Computed values

LDA+U run on cesium chromium trichloride (C2/m) (remark: not the ground state) finished: largest spin moment on one atom = 3.781 μB [experiment: CsCrCl3 (phase not stated): ordered moment 3.2 μB (for Cr, neutron diffraction)]
PBEsol run on scandium gallium aluminum nitride (Sc2GaAlN4) (I-4), neutral Sc-site vacancy (V_Sc) (site 2 of 2), supercell of 32 atoms finished: largest spin moment on one atom = 0.154 μB
PBE run on titanium niobium oxide (TiNbO4) (I-4m2), (100) slab, 7.9 Å thin film finished: largest spin moment on one atom = 0.000 μB
PBE run on vanadium dioxide (Pnma), (010) slab, 5.8 Å thin film finished: largest spin moment on one atom = 1.044 μB
rSCAN run on manganese tin molybdenum oxide (Mn2SnMoO7) (Cm) finished: largest spin moment on one atom = 4.360 μB
WC+U run on sodium manganese nickel chloride (Na4MnNiCl8) (P2/m) finished: largest spin moment on one atom = 4.658 μB
HSE06 run on sodium lithium manganese chloride (NaLi5MnCl8) (Immm) finished: largest spin moment on one atom = 4.492 μB
PBE run on gallium aluminum nitride (GaAlN2) (P3m1), C dopant on a N site (C_N) (site 5 of 6), 5.56% C substitution finished: largest spin moment on one atom = 0.247 μB
PBE run on CeB2C2 (P4/mbm) finished: largest spin moment on one atom = 0.579 μB [experiment: ordered moment 1.5 μB (for Ce, 4.7 K, neutron powder diffraction)]
r2SCAN+D3(BJ) run on hafnium titanium vanadium oxide (Hf2TiVO8) (P1) finished: largest spin moment on one atom = 0.745 μB
HSEsol run on MnPTe3, 2D sheet finished: largest spin moment on one atom = 4.359 μB
HSE06 run on copper cadmium tin oxide (CuCdSn2O6) (R3) finished: largest spin moment on one atom = 0.676 μB
PBEsol run on Mg12Zn12S11ClSe12 (P3m1) (remark: doubtful) finished: largest spin moment on one atom = 0.000 μB
SCAN run on Mg4SeTe3 (Cm), neutral interstitial Cu (Cu_i), supercell of 32 atoms finished: largest spin moment on one atom = 0.156 μB
HSE06 run on Pt4SeS7, Cl dopant on a S site (Cl_S) (site 1 of 3) in a sheet, sublattice concentration 1/21 finished: largest spin moment on one atom = 0.150 μB
r2SCAN run on Al13In2GeP12As4 (P1) (remark: doubtful) finished: largest spin moment on one atom = 0.018 μB
PW91 run on Cr2Br5Cl, sheet finished: largest spin moment on one atom = 3.121 μB
PBEsol run on CdMnTe2 (P-3m1), (11-20) surface, 8.3 Å film finished: largest spin moment on one atom = 4.133 μB
PBE run on TiVAl2O6 (R-3) finished: largest spin moment on one atom = 1.778 μB
r2SCAN run on cobalt titanate (R-3), (0001) slab, 14.0 Å thin film finished: largest spin moment on one atom = 2.530 μB
r2SCAN run on Cd2MnS3 (P3m1) (remark: not the ground state) finished: largest spin moment on one atom = 4.340 μB
WC run on Co3Zn2O8 (P63mc) finished: largest spin moment on one atom = 0.601 μB
HSEsol run on zirconium vanadium sulfide (ZrVS4), 2D sheet finished: largest spin moment on one atom = 1.100 μB
PBE run on copper aluminum indium fluoride (Cu2AlInF8) (Immm) finished: largest spin moment on one atom = 0.065 μB